DFT results

Within r²SCAN, KCuHfS3 (Cmcm) (remark: without LO-TO splitting) is found to have a highest zone-center phonon of 344 cm⁻¹.
Within HSE06, Na2TiWO6 (R3) (remark: without LO-TO splitting) is found to have a highest zone-center phonon of 863 cm⁻¹.
thorium(IV) selenide (Pnma) was studied in r²SCAN (remark: without LO-TO splitting), where its highest zone-center phonon equals 201 cm⁻¹.
uranyl metaborate (C2/c) was studied in PBEsol (remark: without LO-TO splitting), where its highest zone-center phonon equals 1462 cm⁻¹.
Within r2SCAN+D4, scandium carbodiimide (C2/m) (remark: without LO-TO splitting) is found to have a highest zone-center phonon of 2090 cm⁻¹.
silicon dicarbodiimide (P-4) was studied in r2SCAN+rVV10 (remark: without LO-TO splitting), where its highest zone-center phonon equals 2212 cm⁻¹.
Mg2LiSbTe (P3m1) was studied in r2SCAN+rVV10 (remark: without LO-TO splitting), where its highest zone-center phonon equals 306 cm⁻¹.
Within r²SCAN, YAg3C6N6 (R-3m) (remark: without LO-TO splitting) is found to have a highest zone-center phonon of 2223 cm⁻¹.
Within r2SCAN+rVV10, Ge4Si (I41/a) (remark: without LO-TO splitting) is found to have a highest zone-center phonon of 399 cm⁻¹.
K2N4O3 (Amm2) was studied in r²SCAN (remark: without LO-TO splitting), where its highest zone-center phonon equals 2142 cm⁻¹.
aluminum orthotantalate (C2/m) was studied in r2SCAN+rVV10 (remark: without LO-TO splitting), where its highest zone-center phonon equals 959 cm⁻¹.
Within r²SCAN, LaCa2AgS4 (Cmmm) (remark: without LO-TO splitting) is found to have a highest zone-center phonon of 273 cm⁻¹.
InRbCs2F6 (Fm-3m) was studied in r²SCAN (remark: without LO-TO splitting), where its highest zone-center phonon equals 507 cm⁻¹.
Within r²SCAN, molybdic anhydride (Pc) (remark: without LO-TO splitting) is found to have a highest zone-center phonon of 1022 cm⁻¹. Measurements on MoO3 (orthorhombic alpha, Pnma) find a highest zone-centre phonon of 994 cm⁻¹ (powder, micro-Raman).
AlLiRb2F6 (P4/mmm) was studied in r²SCAN (remark: without LO-TO splitting), where its highest zone-center phonon equals 603 cm⁻¹.
Zr2CeN4 (R-3m) was studied in r²SCAN (remark: without LO-TO splitting), where its highest zone-center phonon equals 615 cm⁻¹.